Simulation summary

InGaZnO<sub>4</sub> [R3m], neutral O vacancy (next to 1 Ga and 3 In), 28-atom cell, from the pure elements; SevenNet-0+D3(BJ) (machine-learned potential); formation energy E<sub>f</sub>: 4.84 eV
MgZn<sub>2</sub>S<sub>3</sub> (11-20) surface [P3m1], 5.8 Å film; HSE06; theoretical direct gap E<sub>g</sub>,dir: 3.836 eV
WN2 [P63/mmc]; SevenNet-0 (machine-learned potential); mean atomic volume: 9.7 Å3/atom [experimental value: WN2 (R-3m): volume = 13.18 Å³/atom (diffraction)]
bixbyite In2O3 [Ia-3], Ce substituting for In (site 2 of 2), 1 in 16; PBEsol (remark: doubtful); total spin moment per cell: 0.100 μ_B; largest on-site spin moment: 0.138 μ_B
ZrVSi [P4/nmm]; LDA; density of states within about 0.2 eV of the Fermi energy: 0.506 states/eV per atom
HfGeO<sub>4</sub> (100) surface [Cmmm], 13.0 Å film; PBEsol; E<sub>surf</sub>: 1.01 J/m2
SrMgHfTiO<sub>6</sub> [Pmm2]; PBE+U; reciprocal of the direction-averaged inverse hole effective mass: 1.711 mₑ
ordered In<sub>0.25</sub>Ga<sub>0.75</sub>P (11-20) surface [P3m1], 5.9 Å film; r2SCAN; EA: 4.44 eV
In4NP2As [R3m], neutral In vacancy (next to 1 N), 32-atom cell, from the pure elements; SevenNet-0 (machine-learned potential); formation energy E<sub>f</sub>: 2.33 eV
3R-WS2 [R3m]; LDA; theoretical band gap: 0.85 eV [experimental value: optical gap = 2.07 eV (3R)]
TiGeSi [P2/c], (001) surface, 12.1 Å film; PET-OMat-S (machine-learned potential); E<sub>surf</sub>: 1.52 J/m2
Sr2HfTiO6 [I4/m], (100) surface, 11.1 Å film; LDA; ionization potential (IP): 6.56 eV
ZrGeO<sub>4</sub> (100) surface [I-4m2], 7.7 Å film; PBE; mean nearest-neighbour (NN) spacing: 1.881 angstrom; separation of the film's two opposite outermost atomic planes: 6.223 angstrom; minimum interatomic distance: 1.775 angstrom
MoReS<sub>3</sub>Se [P3m1], P substitutional on Se, under -3% of biaxial strain in the (0001) plane, 1 in 4; LDA (remark: doubtful: it includes the strain energy of another functional's geometry); energy of substitution: -0.37 eV
ZnGeCSe [R3m], Cl substituting for Se, 1 in 7; PBE (remark: doubtful); density of states within about 0.4 eV of the Fermi energy: 0.122 states/eV per atom
FeOCl-type ZrNBr, 2D form, 1 layer; PBE+D3(BJ); m<sub>e</sub>*: 0.32 mₑ
ordered Cs<sub>0.25</sub>Rb<sub>0.75</sub> (110) surface [Fm-3m], 16.0 Å film; PET-OMAD-S (machine-learned potential); E<sub>surf</sub>: 0.04 J/m2
BaNCSCl (010) surface [P2<sub>1</sub>/m], 4.6 Å film; PBE (remark: doubtful: it includes the strain energy of another functional's geometry); E<sub>surf</sub>: 0.15 J/m2
Sb2S3 [C2/m]; PBE+D3(BJ); average layer-to-layer distance: 8.956 angstrom
zinc-blende ZnSe [F-43m], (110) surface, 17.9 Å film; PBEsol; E<sub>surf</sub>: 0.42 J/m2 [experimental value: surface energy = 0.6 J/m² ((110) face, fracture energy, fracture experiments)]
rock-salt PbTe (110) surface [Fm-3m], 13.7 Å film; r²SCAN+rVV10; ionization potential (IP): 4.88 eV [experimental value: PbTe (Fm-3m): ionisation energy = 4.9 eV (photoemission threshold)]
Cd2ZnSe2Te [Cm], neutral Se vacancy (next to 2 Cd and 2 Zn), 36-atom cell; PBEsol; theoretical maximum bandgap in the neighbourhood of the Fermi energy: 1.037 eV; theoretical electronic gap between occupied and empty levels: 1.037 eV
WMo<sub>3</sub>SSe<sub>7</sub> [Cm]; r²SCAN+D3(BJ); average layer-to-layer distance: 6.468 angstrom
SrCu4As2 [R-3m]; PBE+D3(BJ); density of states within about 0.4 eV of the Fermi energy: 0.232 states/eV per atom
Ta<sub>3</sub>Ti (010) surface [Cmmm], 4.7 Å film; PBE; E<sub>surf</sub>: 2.21 J/m2
Mo4SSeTe6 [P3m1, #156], neutral vacant molybdenum site (site 2 of 4), 36-atom simulation cell; rev-vdW-DF2; total spin moment per cell: 0.100 μ_B; largest on-site spin moment: 0.009 μ_B
Rb<sub>4</sub>HCl<sub>3</sub> [P4/mmm]; HSE06@PBE; theoretical direct gap E<sub>g</sub>,dir: 4.562 eV
Ba<sub>3</sub>Zr<sub>2</sub>SnO<sub>9</sub> [Cmmm]; PBE; theoretical band gap: 3.59 eV
Si<sub>7</sub>C<sub>5</sub>Ge<sub>2</sub> [P1], neutral Si vacancy (site 7 of 7), 28-atom cell; LDA; density of states within about 0.4 eV of the Fermi energy: 0.150 states/eV per atom
Ba2ZnS3 [Pnma]; PBE0@PBE; theoretical band gap: 3.80 eV [experimental value: band gap = 3.18 eV (powder, optical absorption spectrum)]
Al2PAs [R3m], (11-20) surface, 17.8 Å film; HSE06@PBE; ionization potential (IP): 5.88 eV
WCr<sub>2</sub>Si<sub>6</sub> (001) surface [C222], 6.4 Å film; WC (remark: doubtful); work function: 4.53 eV